Simulation summary

| crystal | symmetry | system | expt. | method | remark | result |
|---|---|---|---|---|---|---|
| AlB5P6 | Amm2 | - | - | optB86b-vdW | - | DOS within ~0.4 eV of E_F 0.063 states/eV per atom |
| CaMnIrP₂ | I-4m2 | - | - | SevenNet-0 (machine-learned potential) | - | lowest optical-branch frequency at the BZ center (negative for an imaginary mode) 109.8 cm-1 |
| SnSi4C5 | P3m1 | +1% uniaxial strain along [0001] | - | GFN1-xTB (tight binding) | - | energy difference ΔE with respect to the unstrained lattice 1.436 meV per atom; uniaxial stress (+ tensile, − compressive) 3.917 GPa |
| 2H delafossite CuInO₂ | - | -1.2% biaxial strain in the (0001) plane | unstrained CuInO2 (3-layer polytype, R-3m): highest zone-centre phonon 678 cm⁻¹ (powder, Raman) | r²SCAN+rVV10 | without LO-TO splitting | highest phonon wavenumber at q = 0 (without LO–TO splitting) 737 cm-1 |
| GePbCSn | Pmm2 | - | - | PBE | - | DOS within ~0.2 eV of E_F 0.374 states/eV per atom; Fermi velocity averaged over the Fermi surface 6.088 10⁵ m/s |
| SnMoS₄ | Imma | at 0.5 GPa | - | WC | - | DOS within ~0.4 eV of E_F 0.485 states/eV per atom |
| NiCuSn2 | P-3m1 | - | - | PBEsol | - | V/N 17.4 Å3/atom |
| KO₃Cl | Pnma | +2.25% shear strain between [001] and [100] | - | LDA | doubtful | CBM effective mass 4.54 m0 |
| InY₂AlN₄ | P-4m2 | - | - | GW (G₀W₀@PBE) | - | calculated energy gap 0.75 eV |
| hexagonal WO₃ | P6/mmm | +1% uniaxial strain along [1-100] | unstrained WO3 (P21/c): electron mass 0.9 m_e (298 K, approximate value) | RPBE | - | CBM effective mass 0.25 m0 |
| WMoSe4 | - | sheet | - | HSEsol | - | CBM depth below vacuum 3.70 eV |
| Cr₃Mn₃Pt₂ | P-6m2 | - | - | PBE | - | DOS within ~0.2 eV of E_F 1.028 states/eV per atom |
| cubic GaSb | - | +2% uniaxial strain along [111] | - | LDA | - | lowest optical-branch frequency at the BZ center (negative for an imaginary mode) 223.6 cm-1 |
| PdPtTe₂ | Pmmm | +3% uniaxial strain along [001] | - | PBEsol | doubtful | unit-cell edge length c 6.975 Å |
| IrNi3Si8 | R-3m | +2.4% biaxial strain in the (0001) plane, other dimensions held | - | PBE | - | mean distance to the closest neighbouring atom 2.393 Å; shortest bond length from Ir to its first coordination sphere 2.468 Å; longest Ir–X distance (X = first-shell neighbor) 2.479 Å |
| SnSi7 | Pmm2 | - | - | HSE06 | doubtful: the step to a band edge, which was taken from another method's bands, may not hold here | calculated energy gap 0.81 eV |
| TaNb₃Se₈ | P2/m | +1.5% uniaxial strain along [100], other dimensions held | - | LDA | - | calculated energy gap 0.00 eV |
| Rb₅CuSe₃ | P-62m | +3% biaxial strain in the (11-20) plane, other dimensions held | - | PET-OMat-S (machine-learned potential) | without LO-TO splitting | highest phonon wavenumber at q = 0 (without LO–TO splitting) 152 cm-1 |
| Ca₂Mn₂O₅ | Pbam | - | - | r²SCAN | not the ground state | DOS within ~0.4 eV of E_F 0.047 states/eV per atom; spin polarisation near the Fermi level 99.99 % |
| Ge5STe4 | Cm | +2.4% biaxial strain in the (001) plane, other dimensions held | - | GW (G₀W₀@PBE) | - | calculated minimum direct energy gap 0.967 eV |
| cubic BaZrO3 | Pm-3m | +2% biaxial strain in the (111) plane, other dimensions held | - | PBE | - | energy difference ΔE with respect to the unstrained lattice 12.09 meV per atom; average in-plane stress (tensile positive) 6.487 GPa |
| ZnGa₂O₄ spinel | - | - | - | PBEsol | - | CBM effective mass 0.22 m0 |
| LaSc2FeO6 | R3 | - | - | PBEsol | - | ρ 5.180 g/cm^3; mean distance to the closest neighbouring atom 2.060 Å; length of lattice vector a 5.447 Å; unit-cell edge length c 14.25 Å; ⟨d⟩ from the Sc site to its 6 NNs 2.101 Å |
| K2CaC2O6 | R-3m | +3% biaxial strain in the (0001) plane, other dimensions held | - | PBE+D4 | - | calculated energy gap 4.27 eV |